Calculated properties

When PtH₄ [I4₁md] is calculated with GLLB-SC, the computed smallest direct gap is 3.788 eV.
When Ga₄Al₂SbPAs₄ [C2] is calculated with HSE06@PBE, the computed smallest direct gap is 1.307 eV.
When InSbSe₂Te [R3m] (on the lattice of BiSbSe2Te) is calculated with GW (G0W0 from PBE), the computed smallest direct gap is 1.248 eV.
When ScGaO3 [R3c] (on the lattice of ScAlO3) is calculated with DFT-PBEsol, the computed smallest direct gap is 4.846 eV.
When AgInClBr [Amm2] is calculated with optB88-vdW, the computed smallest direct gap is 1.898 eV.
We ran DFT (LDA) on a free-standing 2D crystal of GeSb₂S₂Te₂ (-1.6% biaxial strain in its plane) and found that its computed smallest direct gap is 0.957 eV.
When MgCd₄Zn₃O₈ [Pm] (+1.2% uniaxial strain along [001]) is calculated with HSE06@PBE, the computed smallest direct gap is 1.781 eV.
When Cd₂ZnTe₃ [Cm] (-0.5% uniaxial strain along [001]) is calculated with RPBE, the computed smallest direct gap is 0.751 eV.
When Li₂ZrTeO₆ [R3] (-0.8% biaxial strain in the (0001) plane) is calculated with PBE0, the computed smallest direct gap is 5.715 eV.
When LiAgCl₂ [R3̄m] (-1% uniaxial strain along [0001]) is calculated with PBE0@PBE, the computed smallest direct gap is 5.285 eV.
We ran GW (G0W0 from PBEsol) on ordered Sn₀.₁₂₅Si₀.₈₇₅ [Amm2] (+2% biaxial strain in the (001) plane) and found that its computed smallest direct gap is 0.633 eV.
When a free-standing 2D crystal of GeYSbTe₄ is calculated with DFT (LDA), the computed smallest direct gap is 0.715 eV.
We ran mBJ on Y₃AlO₆ [R3] and found that its computed smallest direct gap is 6.159 eV.
When ordered In₀.₇₅Ga₀.₂₅As [P4̄3m] (+0.8% uniaxial strain along [111]) is calculated with DFT-HSE06, the computed smallest direct gap is 0.280 eV. Experimentally, unstrained In0.75Ga0.25As (alloy, F-43m) has a band gap of 0.57 eV (12 K, band-to-band photoluminescence peak).
When 3C-GaP is calculated with PBE+D3, the computed smallest direct gap is 1.738 eV. In the lab, it shows a smallest direct gap of 2.78 eV (zincblende, 300 K).
When SnGe3O8 [C2/m] (+1% biaxial strain in the (001) plane) is calculated with PBE0@PBE, the computed smallest direct gap is 3.161 eV.